Computed values

| compound | symmetry | system | expt. | method | remark | result |
|---|---|---|---|---|---|---|
| C1 N3 Nb4 | Cmm2 | - | - | PBEsol | - | density of states within about 0.4 eV of the Fermi level 0.339 states/eV per atom |
| β′-AgZn | Pm-3m | - | volume = 15.72 Å³/atom (diffraction) | PBEsol | - | volume 15.1 Å³ per atom |
| Zr3Ti2Si3 | P63/mcm | - | - | revTPSS | - | volume 17.2 Å³ per atom |
| magnesium aluminum oxide | Imma | - | MgAl2O4 (spinel, Fd-3m): formation enthalpy = -3.3876 eV/atom (298 K) | MACE-MPA-0 (machine-learned potential) | - | formation energy -3.08 eV per atom |
| Co1 Ni1 Si4 | P4/mmm | - | - | SevenNet-0 (machine-learned potential) | - | energy relative to the R-3m order 0.365 meV/atom |
| RuNi3Si2 | P-3m1 | - | - | PBE | - | volume 11.6 Å³ per atom |
| Fe2 Ni3 Zn1 | P4/mmm | - | - | MS2 | - | density of states within about 0.4 eV of the Fermi level 0.556 states/eV per atom; spin polarisation near the Fermi level -40.30 %; largest spin moment on one atom 2.767 μB |
| LaCo2B2 | I4/mmm | - | - | r2SCAN | - | density of states at the Fermi level 0.402 states/eV per atom |
| Co3 Fe1 Mn1 Ni3 | Pmm2 | - | - | PBEsol | - | density of states within about 0.2 eV of the Fermi level 1.226 states/eV per atom; spin polarisation near the Fermi level -2.62 %; largest spin moment on one atom 2.582 μB |
| Nb2 O9 Pb3 Sn1 | P4/mmm | - | - | vdW-DF2 | doubtful: it includes the strain energy of another functional's geometry | formation energy -1.91 eV per atom |
| Sc4O3S3 | P2/m | - | - | PBEsol | doubtful: the gap is so narrow that the bands may be crossed or inverted | calculated smallest direct gap 0.164 eV |
| monoclinic cadmium orthotellurate | - | (010)-plane biaxial strain: +3% | - | HSE06@PBE | - | calculated smallest direct gap 1.947 eV |
| HfZr2GeO8 | I-4 | -0.5% biaxial strain in the (001) plane | - | MACE-MPA-0 (machine-learned potential) | - | energy relative to the unstrained cell 0.801 meV/atom; mean in-plane stress, positive in tension -2.282 GPa |
| C4 Si3 Zr1 | P3m1 | - | - | HSE06@PBE | - | calculated band gap 1.59 eV |
| NbWSe4 | - | sheet | - | PBE+SOC | - | work function 5.32 eV |
| gamma-germanium(IV) nitride | Fd-3m | uniaxial strain ε = +1% along [110] | unstrained Ge3N4 (γ, spinel, Fd-3m): density = 6.57 g/cm³ | PBE | - | density 6.279 g/cm³; mean distance to the nearest neighbour 1.949 Å; shortest distance from Ge to its first shell of neighbours 1.922 Å; longest distance from Ge to its first shell of neighbours 2.021 Å; mean transverse strain -0.194 % |